Simulation summary

Ga3Ru4Mn (R-3m, No. 166) | DFT-PBEsol (remark: not the ground state) | net magnetic moment 0.28 μB/atom
AuTa (P4/nmm, No. 129) | r²SCAN+SOC (remark: doubtful: it includes the strain energy of another functional's geometry) | formation energy -0.13 eV/atom
Ga2ScZr6C3 (C2/m, No. 12) | BEEF-vdW | density of states within about 0.4 eV of the Fermi level 0.823 states/eV per atom
AlInSe2 (Cm) | PET-OMAD-S (machine-learned potential) | bulk modulus 50 GPa
K5H4F (R-3m) | DFT-r2SCAN | lattice constant a 3.941 Å | lattice constant c 48.26 Å | density 1.677 g/cm³ | mean distance to the nearest neighbour 2.777 Å
V2HfS6 (P-31m, No. 162) | DFT (LDA) (remark: doubtful: it includes the strain energy of another functional's geometry) | formation energy -1.17 eV/atom
HfPdSi (P-6m2) | DFT-PBEsol | resistivity times mean free path, ρλ (mean over directions) 14.45 10⁻¹⁶ Ω m² | resistivity times mean free path, ρλ (in the basal plane) 19.40 10⁻¹⁶ Ω m² | resistivity times mean free path, ρλ (along c) 9.565 10⁻¹⁶ Ω m² | Poisson's ratio (Hill average) 0.298 | longitudinal speed of sound in a polycrystal 5.133 km/s | transverse speed of sound in a polycrystal 2.751 km/s
zinc-blende ZnS, +2% uniaxial strain parallel to [001] | r²SCAN+D4 | volume 19.4 Å³/atom; vs lab value: unstrained ZnS (F-43m): volume = 20.51 Å³/atom (diffraction)
Bi2S2Se (Immm, No. 71) | DFT-PBEsol (remark: without LO-TO splitting) | highest zone-center phonon frequency 213 cm-1
AlNiSrGe2 (I4mm, No. 107) | DFT-PBEsol | phonon-limited resistivity at 300 K 16.0 μΩ cm
half-Heusler MgPdSb (F-43m) | DFT-r2SCAN | phonon-limited resistivity at 300 K 10.3 μΩ cm
NaGeO6I (P312, No. 149), (0001)-plane biaxial strain: -3% | PET-OMat-S (machine-learned potential) | volume 12.7 Å³/atom
WZr2HfN4 (P2/m, No. 10) | PET-OMat-S (machine-learned potential) | lowest optical phonon at the zone centre (negative if imaginary) -112.7 cm⁻¹
Au3Cr (Pm-3m, No. 221) | DFT-HSE06 | density of states within about 0.2 eV of the Fermi level 0.236 states/eV per atom | spin polarisation near the Fermi level -33.14 % | largest spin moment on one atom 4.009 μB
InGa3As2Sb2 (R3m) | DFT-r2SCAN (remark: doubtful: two programs disagree under PBEsol) | lattice constant c 41.69 Å
Ga4Co6VMn (C2/m, No. 12) | PBEsol+DMFT | largest lasting moment of a d shell in the paramagnet 3.365 μB | largest instantaneous moment of a d shell 3.559 μB
PtCaSi3 (I4mm, No. 107) | SevenNet-0 (machine-learned potential) | formation energy -0.66 eV/atom
Sc4PS3 (Pm-3m, No. 221) | DFT (LDA) | density of states within about 0.4 eV of the Fermi level 0.409 states/eV per atom | energy of mixing from ScS and ScP in the Fm-3m structure -34.41 meV/atom
Cu2BeI4 (I-42m, No. 121) | TM | computed smallest direct gap 2.562 eV
SnCdCuAgSeS3 (P1, No. 1), (010)-plane biaxial strain: -3% | HISS | computed smallest direct gap 1.697 eV | energy relative to the unstrained cell 10.65 meV/atom | mean in-plane stress, positive in tension -2.389 GPa
MgLa2SiO6 (C2/m) | DFT-HSE06 | computed band gap 5.17 eV
trirutile Ta2MgO6, -1.6% uniaxial strain parallel to [110] | rMS-RPBEl | computed band gap 3.06 eV; vs lab value: unstrained Ta2MgO6 (P42/mnm): band gap = 4.28 eV (absorption edge in optical transmission)
PbLi2GeS4 (I-42m, No. 121) | DFT-HSE06 | volume 20.9 Å³/atom
GaAuYMg (F-43m, No. 216) | PET-MAD-S 1.6 (machine-learned potential) | shear modulus (Hill average) 15.51 GPa | Young's modulus (Hill average) 43.33 GPa | elastic constant C11 92.99 GPa | elastic constant C12 58.52 GPa | elastic constant C44 14.46 GPa | Poisson's ratio (Hill average) 0.397
rhombohedral KNbO3 (R3m), +1.5% shear strain between [11-20] and [1-100] | BLYP | energy relative to the unstrained cell 0.538 meV/atom | shear stress 0.908 GPa
NiZr2Si2 (Immm, No. 71) | r²SCAN+rVV10 | formation energy -0.95 eV/atom
AlFe2Si (P4/mmm, No. 123), (100)-plane biaxial strain: -2.4% | DFT-HSE06 | computed band gap 0.00 eV
ScCsS2 (R-3m, No. 166) | DFT-HSE06 | computed band gap 2.63 eV
Ru4NiCo (P4/mmm, No. 123) | DFT-r2SCAN (remark: without LO-TO splitting) | highest zone-center phonon frequency 255 cm-1
SnGe5Se5Te (P3m1, No. 156) | DFT-r2SCAN | formation energy -0.17 eV/atom
GaAl2PAs2 (I-4m2) | DFT-PBEsol | hole mass (harmonic mean over directions) 0.226 m_e | shear modulus (Hill average) 42.84 GPa | Young's modulus (Hill average) 108.3 GPa | elastic constant C11 142.3 GPa | elastic constant C12 30.86 GPa
Zr2VW (R-3m) | HSEsol | volume 18.4 Å³/atom